Calculated properties

At the PBEsol level, Li<sub>2</sub>FeTe<sub>2</sub> (P-4m2, #115) (+0.5% isotropic strain within the (001) plane) (remark: not the ground state) shows a cell volume per atom of 24.6 Å3/atom.
According to PBE, Sr2NiTeO6 (I4/m) (remark: not the ground state) has a cell volume per atom of 12.8 Å3/atom. Experimentally, Sr2NiTeO6 (C2/m) has a volume of 12.33 Å³/atom (diffraction).
At the PBEsol level, Cu<sub>2</sub>Al<sub>3</sub> (P-3m1, #164) shows a theoretical density of 4.758 g/cm^3, a mean nearest-neighbor separation of 2.458 Å, a lattice parameter a of 4.100 Å, a lattice parameter c of 4.987 Å and a mean distance d<sub>avg</sub> of the 11 nearest atoms from the Cu site of 2.606 Å. In experiments on Cu2Al3 (P-3m1), a = 4.106, c = 5.094 Å (τ3).
According to PBE, ScBi<sub>2</sub>AlO<sub>6</sub> (R3, #146) has a theoretical density of 5.927 g/cm^3, a mean nearest-neighbor separation of 1.991 Å, a lattice parameter a of 5.268 Å, a lattice parameter c of 20.49 Å and a mean distance d<sub>avg</sub> of the 6 nearest atoms from the Bi site of 2.821 Å.
At the LDA level, WC-type vanadium(IV) carbide shows a cell volume per atom of 8.8 Å3/atom. Experimentally, VC (Fm-3m) has a volume of 9.14 Å³/atom (diffraction).
According to PBEsol, HfTiZr<sub>2</sub>O<sub>8</sub> (P-42m, #111) (under uniaxial strain of -3% in the [001] direction) has an average lateral strain of 0.874 %.
According to PET-OMat-S (machine-learned potential), MgZn<sub>3</sub>S<sub>4</sub> (P3m1, #156) (+1.5% isotropic strain within the (0001) plane) (remark: without LO-TO splitting) has a highest-frequency Γ mode without LO–TO splitting of 372 cm⁻¹.
According to r2SCAN, SnGeBi<sub>2</sub>Te<sub>5</sub> (R3m, #160) (remark: doubtful: it includes the strain energy of another functional's geometry) has an enthalpy of formation of -0.19 eV/atom.
At the r2SCAN level, titanium monoaluminide (TiAl) (P-6m2, #187) (ε<sub>biax</sub> = +1.6% in the (11-20) plane, all other strains zero) shows a wavenumber of the lowest-lying optical phonon at the Brillouin zone centre (negative if imaginary) of 172.4 cm⁻¹.
According to PBE, Hf<sub>3</sub>TiO<sub>8</sub> (P-4m2, #115) (under an applied pressure of 8 GPa) has a lattice parameter a of 3.521 Å, a lattice parameter c of 10.24 Å, a theoretical density of 9.301 g/cm^3, a mean nearest-neighbor separation of 2.027 Å, a shortest Hf–neighbor distance in the first coordination shell of 2.034 Å and a first-shell Hf bond distance (max.) of 2.045 Å.
At the PBEsol level, Ga2PAs (P3m1) (+1.5% shear strain between [11-20] and [1-100]) shows a CBM effective mass of 0.15 m_0.
According to PBEsol, ScCu<sub>2</sub>AlO<sub>4</sub> (C2/m, #12) has a static dielectric constant of 12.0.
According to PBE, Li2Fe3TeO8 (P63mc) (at 1.5 GPa) has a cell volume per atom of 10.7 Å3/atom.
According to r2SCAN, cobalt monoaluminide (CoAl) (P2<sub>1</sub>3, #198) (under uniaxial strain of +1% in the [001] direction) (remark: doubtful: so small a gap may close between the k-points) has a calculated band-gap energy of 0.05 eV. In the lab, unstrained CoAl (Pm-3m) shows a band gap of 0 eV (metallic, no gap).
According to SevenNet-l3i5 (machine-learned potential), LaYTi2O6 (Pm) (remark: doubtful: it relaxed to a cell whose proportions differ from the given one's by over 8%; without LO-TO splitting) has a highest-frequency Γ mode without LO–TO splitting of 650 cm⁻¹.
According to PBE, K<sub>3</sub>BrI<sub>2</sub> (P-3m1, #164) has a cell volume per atom of 43.0 Å3/atom.
At the SevenNet-0 (machine-learned potential) level, alpha-GaPO4 (P3121) (-2.4% biaxial strain in the (0001) plane) shows a cell volume per atom of 13.2 Å3/atom. In the lab, unstrained GaPO4 (P3121) shows a volume of 12.74 Å³/atom (293 K, diffraction).
At the MEAM (force field) level, MnFe2 (P-3m1) shows a cell volume per atom of 12.0 Å3/atom.
According to optB88-vdW, CuBiNF (P3m1, #156) has a cell volume per atom of 17.7 Å3/atom.
At the GW (G₀W₀@PBE) level, HfSSe (P3m1, #156) (+1% isotropic strain within the (0001) plane) shows a calculated band-gap energy of 1.47 eV.
According to SevenNet-0 (machine-learned potential), La<sub>2</sub>GaAlO<sub>6</sub> (C2/m, #12) (+0.5% isotropic strain within the (001) plane) has a cell volume per atom of 11.7 Å3/atom.
According to PBEsol+D3, lithium zinc nitride (LiZnN) (F-43m, #216) has a calculated smallest direct gap of 0.806 eV. In experiments on it, the band gap is 1.98 eV (photoacoustic spectroscopy).
At the BLYP level, NaAgF<sub>2</sub> (P4/mmm, #123) (remark: without LO-TO splitting) shows a highest-frequency Γ mode without LO–TO splitting of 264 cm⁻¹.
At the rSCAN level, TaMoSSe<sub>3</sub> (P3m1, #156) (remark: doubtful: it includes the strain energy of another functional's geometry) shows an enthalpy of formation of -0.88 eV/atom.